First-principles data

Cu3SbSe3 [Pnma]; vdW-DF3-opt2; volume 20.5 Å³/atom [experiment: volume 20.70 Å³/atom (diffraction)]
PtCe [No. 63]; PBE0; volume 24.6 Å³/atom [experiment: volume 23.78 Å³/atom (diffraction)]
scheelite YLiF4; HSEsol (remark: without LO-TO splitting); highest zone-center phonon 465 cm-1 [experiment: highest zone-centre phonon 447 cm⁻¹ (Raman)]
delafossite PdCoO2; rev-vdW-DF2; volume 10.3 Å³/atom
chromite (Cr2FeO4); r2SCAN0; computed band gap 4.28 eV [experiment: Cr2FeO4 (Fddd): band gap 2.5 eV (single crystal, 10 K, optical conductivity onset from reflectivity)]
AuLa [No. 62]; BEEF-vdW; formation energy -0.81 eV/atom
mullite-type Ga4Bi2O9; DFT-r2SCAN; elastic constant C33 222 GPa; elastic constant C44 68.3 GPa; elastic constant C66 77.3 GPa
B1 NaCl; r2SCAN+D4; highest phonon at Γ with LO-TO splitting 265 cm⁻¹; LO phonon at Γ 265 cm⁻¹ [experiment: zone-centre LO phonon 264 cm⁻¹ (rock-salt, single crystal, from assignment of second-order Raman spectra)]
chalcopyrite CuInSe2 [I-42d]; BEEF-vdW; longitudinal speed of sound 3.75 km/s; transverse speed of sound 1.93 km/s; Debye temperature 215 K [experiment: longitudinal speed of sound 4.143 km/s (polycrystal, 295 K, ultrasonic pulse-echo), transverse speed of sound 1.982 km/s (polycrystal, 295 K, ultrasonic pulse-echo), Debye temperature 222 K (calorimetric, low-temperature heat capacity)]
Mg2Si [No. 225]; rVV10; isotropic shear modulus 45.1 GPa; isotropic Young's modulus 106 GPa; isotropic Poisson's ratio 0.170; elastic constant C11 114 GPa; elastic constant C12 22.8 GPa; elastic constant C13 22.8 GPa [experiment: shear modulus 47.6 GPa (single crystal, isotropic average of measured single-crystal elastic constants), Young's modulus 120 GPa (antifluorite), Poisson's ratio 0.18, C11 121 GPa (single crystal, 298 K, adiabatic), C12 22 GPa (single crystal, 298 K, adiabatic)]
Zn2P2S6 [C2/m]; PBE+D3; computed band gap 2.03 eV [experiment: band gap 3.4 eV]
rock-salt RbI [No. 225]; PBE+D3; electronic permittivity 2.81 [experiment: electronic permittivity 2.58 (290 K)]
rock-salt YS [Fm-3m]; DFT-PBEsol; bulk modulus 104 GPa [experiment: bulk modulus 93 GPa (powder, high-pressure energy-dispersive XRD)]
EuK2GeSe5 [No. 14]; B3LYP; computed band gap 2.00 eV [experiment: band gap 1.84 eV (monoclinic)]
Al5Co2 [No. 194]; revPBE; longitudinal speed of sound 7.37 km/s; transverse speed of sound 4.38 km/s; Debye temperature 597 K [experiment: Debye temperature 601 K (single crystal, calorimetric, relaxation calorimetry)]
marcasite-type FeSe2 [No. 58]; r2SCANh; magnetic moment 0.00 μB/atom
trigonal Te [No. 152]; vdW-DF2; volume 41.4 Å³/atom [experiment: volume 33.94 Å³/atom (diffraction)]
scacchite (MnCl2); PBE0; computed band gap 6.05 eV
TaFe2 [P63/mmc]; RPBE; formation energy -0.19 eV/atom [experiment: formation enthalpy -13.8 kcal/mol (298 K)]
SiI4 [No. 205]; optB86b-vdW; lattice constant a 11.800 Å [experiment: a = 12.01 Å (cubic)]
NaNO2 [Imm2]; r2SCANh (remark: without LO-TO splitting); highest zone-center phonon 1404 cm-1 [experiment: highest zone-centre phonon 1320 cm⁻¹ (ferroelectric, 298 K, A1 internal mode nu1, only TO modes listed)]
CoCO3 [R-3c]; AM05; lattice constant a 4.610 Å; lattice constant c 14.708 Å [experiment: a = 4.662, c = 14.963 Å (calcite type)]
InBr [No. 63]; MS2; volume 31.5 Å³/atom [experiment: volume 32.67 Å³/atom (diffraction)]
defect chalcopyrite Ga2HgS4; r2SCAN+rVV10; cohesive energy 3.41 eV per atom